DFT results

ordered In0.8Ga0.2As (space group R3m), (11-20) surface plane, film thickness 6.4 Å by HSE06 -> calculated band gap 1.01 eV; vs lab value: In0.8Ga0.2As (alloy, zinc blende, F-43m): band gap 0.52 eV (film, 300 K, photoluminescence)
YPtPdIn (space group F-43m) by PET-MAD-S 1.6 (machine-learned potential) -> formation energy -0.96 eV/atom
ordered Ga2.5Al0.5N2As (space group Cm), neutral gallium vacancy (site 5 of 5), 36-atom host supercell, chemical potentials taken from the elemental phases by r2SCAN+rVV10 -> formation energy 3.47 eV
SrCuMnTe3 (space group P2_1/m) by PBEsol -> longitudinal speed of sound in a polycrystal 2.956 km/s, transverse speed of sound in a polycrystal 1.451 km/s, elastic Debye temperature 163.7 K
NiBi2F8, neutral bismuth vacancy in a sheet, simulation box of 33 atoms by r2SCAN (remark: doubtful) -> ionization energy 8.07 eV
LaFeCoAsN (space group Cmc2_1) by MACE-MPA-0 (machine-learned potential) -> shear modulus (Hill average) 57.98 GPa, Young's modulus (Hill average) 148.4 GPa, highest zone-centre vibration of the computed cell 501.1 cm⁻¹, energy of mixing from LaCo2AsN and LaFe2AsN in the Cmcm structure 4.056 meV/atom, Poisson's ratio (Hill average) 0.280, longitudinal speed of sound in a polycrystal 4.865 km/s
Ir3Co, (100) film, about 8 Å thick by HSE06 -> net magnetic moment 0.83 μB/atom
SrIr2Zn (space group R-3m), iron on the iridium site, site fraction 1/16 by PBEsol+DMFT -> largest lasting moment of a d shell in the paramagnet 2.211 μB, largest instantaneous moment of a d shell 2.479 μB